Simulation summary

crystal & symmetry & system & method & remark & result & measured \\
\hline
cubic zirconium mononitride & - & +2.25% [001]/[110] shear strain & MN15-L & - & calculated bandgap 0.0 eV & unstrained ZrN (Fm-3m): band gap = 0 eV (a metal, no gap) \\
Sc$_{3}$TiO$_{2}$ & P6$_{3}$/mmc & external pressure of 6 GPa & DFT-r2SCAN & - & density of electronic states g(E) within roughly 0.4 eV on either side of the Fermi level 0.580 states/eV per atom & - \\
Lu2NbVO8 & C2 & at 3 GPa & DFT-PBEsol & - & median optical transition energy 7.013 eV & - \\
CuIn$_{2}$PSe$_{2}$ & I$\bar{4}$m2 & - & DFT-r2SCAN & - & mean atomic volume 25 Å^3/atom & - \\
zircon-type lanthanum vanadate & - & - & DFT-HSE06 & - & calculated smallest valence-to-conduction band gap at the same k-point 4.679 eV & - \\
Zr$_{10}$Cu$_{4}$InGa & Cmmm & external pressure of 15 GPa & vdW-DF3-opt2 & - & density of electronic states g(E) within roughly 0.4 eV on either side of the Fermi level 0.764 states/eV per atom & - \\
HfZrIr$_{2}$Co$_{2}$Pb$_{2}$ & P$\bar{4}$m2 & - & DFT-PBEsol & - & softest optical mode frequency at q = 0 (negative if unstable) 67.03 cm⁻¹ & - \\
LiNbTe$_{2}$ & P6$_{3}$/mmc & - & mTASK & - & hole conductivity effective mass (directional harmonic mean) 0.762 mₑ & - \\
Sr$_{2}$MnReO$_{6}$ & Fm$\bar{3}$m & external pressure of 16 GPa & DFT-PBEsol & doubtful & density of electronic states g(E) within roughly 0.2 eV on either side of the Fermi level 0.431 states/eV per atom; spin polarisation of the electronic states near the Fermi level -54.71 %; largest on-site spin moment 1.663 Bohr magnetons & - \\
TaHf$_{2}$Cr$_{4}$Mo & Pmmm & - & MACE-MPA-0 (machine-learned potential) & - & ΔH$_{f}$ 0.3 eV/atom & - \\
BeHgS$_{3}$SeZn$_{2}$ & #8 & - & DFT-r2SCAN & - & m$_{e}$* 0.18 mₑ & - \\
Ti$_{3}$Sn & Pm$\bar{3}$m & - & WC & - & density of electronic states g(E) within roughly 0.2 eV on either side of the Fermi level 1.492 states/eV per atom & - \\
Sn$_{5}$Ge$_{6}$C & Pm & - & PET-OMAD-S (machine-learned potential) & - & VRH shear modulus G 23.80 GPa; VRH-averaged elastic modulus E 62.52 GPa; ν$_{VRH}$ 0.313; estimated Vickers hardness (empirical correlation) 3.594 GPa; isotropic aggregate V$_{P}$ 3.894 km s⁻¹; transverse acoustic velocity v$_{T}$ in polycrystalline form 2.031 km s⁻¹ & - \\
HfZrPtS$_{6}$ & P3m1 & - & HSE06+D3(BJ) & doubtful: it includes the strain energy of another functional's geometry & ΔH$_{f}$ -1.4 eV/atom & - \\
LaTaSbO6 & P312 & on the lattice of LaRuSbO6 & DFT (LDA) & - & density of electronic states g(E) within roughly 0.2 eV on either side of the Fermi level 0.462 states/eV per atom & - \\
MgScHf & I4mm & - & DFT-PBEsol & without LO-TO splitting & highest phonon wavenumber at q = 0 (without LO–TO splitting) 242 cm⁻¹ & - \\
BaSrCa$_{2}$Bi$_{2}$O & I4mm & using the BaSrCa$_{2}$Sb$_{2}$O cell parameters & DFT-HSE06 & - & m$_{e}$* 0.19 mₑ & - \\
VMn$_{3}$Te$_{8}$ & R$\bar{3}$m & - & DFT-HSE06 & - & largest on-site spin moment 3.834 Bohr magnetons & - \\
Ca$_{4}$Au$_{3}$Sb & I4/mmm & - & DFT-PBEsol & without LO-TO splitting & highest phonon wavenumber at q = 0 (without LO–TO splitting) 233 cm⁻¹ & - \\
Hf$_{2}$SnS$_{4}$Se$_{2}$ & P3m1 & - & rev-vdW-DF2 & - & mean atomic volume 23 Å^3/atom & - \\
Fe$_{2}$RuNi$_{2}$Cu & C2 & spin-parallel state & DFT-r2SCAN & - & density of electronic states g(E) within roughly 0.4 eV on either side of the Fermi level 0.879 states/eV per atom; spin polarisation of the electronic states near the Fermi level -16.80 %; largest on-site spin moment 3.063 Bohr magnetons & - \\
PbFCl-type BaFI & - & - & PBEsol+D3 & - & calculated bandgap 4.0 eV & - \\
CS2 & P42/mnm & - & HSE06+D3 & - & lattice constant a 5.442 Å; lattice parameter c 6.280 Å; theoretical density 1.359 g/cm3; nearest-neighbor distance averaged over all atoms 1.541 Å; minimum first-shell distance around C 1.541 Å; longest C bond length in the first coordination shell 1.541 Å & CS2 (Cmce): density = 1.554 g/cm³ \\
Ti8NiCd3 & P4/mmm & - & DFT-r2SCAN & - & theoretical density 6.227 g/cm3; nearest-neighbor distance averaged over all atoms 2.772 Å; lattice constant a 2.872 Å; lattice parameter c 25.19 Å; average distance from the Cd site to its 12 nearest neighbors 3.035 Å & - \\